DFT results

At the r²SCAN+rVV10 level, Sr2Mg3Bi4 (Cmce, No. 64) shows a volume of 29.4 Å³/atom.

At the r²SCAN+rVV10 level, BaSr2GeI8 (P2/m, No. 10) shows a volume of 44.8 Å³/atom.

According to r2SCAN, CoIn3 (P4_2/mnm, No. 136) has a volume of 20.5 Å³/atom. In the lab, it shows a volume of 20.68 Å³/atom (diffraction).

According to r²SCAN+U+rVV10, Rb3LiCu2Br8 (C2/m, No. 12) has a volume of 31.4 Å³/atom.